DFT results

r2SCAN predicts that the (101̄0) hexagonal ZrS surface [P6₃/mmc, No. 194] (11.6 Å slab) has a N(E) within ~0.2 eV of EF of 0.474 states/eV per atom. PBE+D3(BJ) predicts that a film, in (112̄0) orientation, of LiGaS₂ (thickness ≈ 8 Å, indices referred to the ordered cell, Te substituted for the outermost S) has an ionization energy of 5.8 eV. r2SCAN predicts that cubic SmScCo₄ [F4̄3m, No. 216] (remark: doubtful: it includes the strain energy of another functional's geometry) has a heat of formation of 0.1 eV per atom. PBEsol gives cubic Pt₃Au [Pm3̄m, No. 221] (remark: doubtful: it includes the strain energy of another functional's geometry) a mixing enthalpy (reference states: Au and Pt, both in space group Fm3̄m) of 56.94 meV per atom. revTPSS gives tetragonal Li₄Sr₃PbN₄ [I4̄2m, No. 121] a calculated VBM–CBM gap of 0.6 eV. PBEsol predicts that rhombohedral ordered InAl₀.₅Ga₀.₅O₃ [R3, No. 146] has an a-axis lattice constant of 5.209 Å, a lattice constant c of 13.59 Å, a theoretical density of 6.587 g/cc, an avg. NN distance rNN of 1.958 Å and an average distance d_avg from In to the 6 nearest atoms of 2.189 Å. PBEsol gives alpha′-Ga₂S₃ [Cc, No. 9] an atomic volume of 22 Å³/atom. As measured, it has a volume of 21.34 Å³/atom (294 K, diffraction). SevenNet-0 (machine-learned potential) predicts that a neutral vacant Ni site (Va_Ni) (next to 4 Fe, 4 Ni and 4 Pd) in tetragonal MnFePd₃Ni₃ [P4̄m2, No. 115] (vs. pure elements, 32 atoms/cell) has an E_f of 1.0 eV. LDA predicts that the (0001) hexagonal FeRu₃ surface [P6₃/mmc, No. 194] (10.4 Å slab) (remark: doubtful) has a N(E) within ~0.2 eV of EF of 1.318 states/eV per atom. SevenNet-l3i5+D3(BJ) (machine-learned potential) predicts that CsKSBr3I3 [R3m] has an atomic volume of 36 Å³/atom. LDA gives a sheet of VSn2S3Se3 [Cm] (1 layer) a N(E) within ~0.2 eV of EF of 0.319 states/eV per atom, a spin polarisation near the Fermi level of 31.03 % and a max. atomic spin moment ms of 0.703 Bohr magnetons. PBEsol predicts that cubic NbNi₂Al [Fm3̄m, No. 225] has a heat of formation of -0.5 eV per atom. PBE gives neutral W on the Ti site (W_Ti) (site 2 of 2) in monoclinic TiWN₂ [Cm, No. 8] (supercell size: 24 atoms) a mean radial shift ⟨Δr⟩ of the defect's first neighbours (negative if inward) of -0.011 Å and a maximum atomic displacement in the host lattice of 0.028 Å. r2SCAN gives a neutral vacant Co site (Va_Co) (site 2 of 2) in hexagonal ordered Ta₀.₅Nb₀.₅Co₃ [P6̄m2, No. 187] (supercell size: 24 atoms) a N(E) within ~0.4 eV of EF of 0.962 states/eV per atom. PET-OMat-S+D3(BJ) (machine-learned potential) predicts that a neutral vacant In site (Va_In) (site 2 of 2) in rhombohedral InS [R3m, No. 160] (28-site supercell, μ_S at the S-rich limit) has an E_f of 1.2 eV. HSE06@PBE gives tetragonal ordered NaTa₀.₅Nb₀.₅O₃ [P4/mmm, No. 123] a calculated VBM–CBM gap of 3.8 eV. PET-OMAD-S (machine-learned potential) gives orthorhombic Au₂TlGa₃ [Fmm2, No. 42] a bulk modulus of 71 GPa. LAK predicts that an ultrathin sheet of GeSb₂Te₄ (remark: doubtful) has an ionization energy of 4.9 eV. MACE-MPA-0 (machine-learned potential) gives a neutral vacant P site (Va_P) (site 2 of 2) in monoclinic Al₆P₃As₂Sb [C2, No. 5] (vs. pure elements, 36 atoms/cell) an E_f of 3.4 eV. PBE+D3 gives the (100) surface of Zn5SeTe4 [Imm2] (6.4 Å film) (remark: doubtful: it includes the strain energy of another functional's geometry) a surface energy γ of 0.5 J/m2. HSE06@PBE gives monoclinic LaYNb₂O₈ [C2, No. 5] a calculated max. energy gap near EF of 5.753 eV and a calculated gap between the highest occupied and lowest unoccupied levels of 5.753 eV. HSE06 predicts that the (112̄0) hexagonal ordered Sc₀.₅Al₀.₅N surface [P6̄m2, No. 187] (7.0 Å slab) has a calculated Eg (direct) of 2.071 eV. LDA predicts that InGa2As3 [Cm] has an a-axis lattice constant of 7.053 Å, a lattice parameter b of 12.21 Å and a lattice constant c of 4.070 Å. r2SCAN predicts that a neutral Si vacancy (site 2 of 2) in GeSi5N8 [I-4] (28-atom cell) has a total spin magnetic moment of the cell of 4 Bohr magnetons and a max. atomic spin moment ms of 0.541 Bohr magnetons.